Simulation summary

| crystal | space group | system | functional | calculated energy band gap [eV] | observed |
|---|---|---|---|---|---|
| LaCO3F | P-62m | +2.4% shear strain between [0001] and [11-20] | HISS+SOC | 7.84 | - |
| 1T-titanium(IV) selenide | - | -2.4% uniaxial strain along [1-100] | vdW-DF3-opt1 | 0.00 | unstrained TiSe2 (P-3m1): band gap 0.07 eV |
| BaWSe4 | I41/a | - | LDA | 0.79 | - |
| CsKMnF2Cl4 | I-4m2 | - | evGW0@r2SCAN | 4.58 | - |
| TaWNi | Ima2 | - | PBEsol | 0.00 | - |
| BaTeSe2 | P4mm | -1% biaxial strain in the (001) plane | BEEF-vdW | 0.00 | - |
| Mo4WRu3 | P4/mmm | on the lattice of Ti4WRu3 | HSE06 | 0.00 | - |
| ordered AlAs0.25Sb0.75 | I-42m | - | HSE06 | 1.68 | - |
| antifluorite dimagnesium silicide | - | +2% uniaxial strain along [111], other dimensions held | r2SCAN0 | 1.31 | unstrained Mg2Si (cubic, Fm-3m): band gap 0.77 eV |
| ordered ScSi0.5Ge0.5 | Amm2 | +3.38% shear strain between [010] and [001] | PBEsol | 0.00 | - |
| hafnium(IV) oxide | Pca21 | -4.5% uniaxial strain along [001] | PBEsol | 4.30 | unstrained HfO2 (monoclinic, P21/c): band gap 5.7 eV |
| K2Na2PbO4 | C2/m | - | TASK | 2.56 | - |
| Pb2Sn2TeSSe2 | Pm | - | HISS | 0.29 | - |
| ordered RbKSe0.5S0.5 | Pmn21 | -0.5% biaxial strain in the (010) plane | r2SCAN | 2.68 | - |
| VTa2NbC4 | P4/mmm | - | HSE06 | 0.00 | - |
| CaCu5-type SrPt5 | - | +2.4% biaxial strain in the (10-10) plane, other dimensions held | WC | 0.00 | - |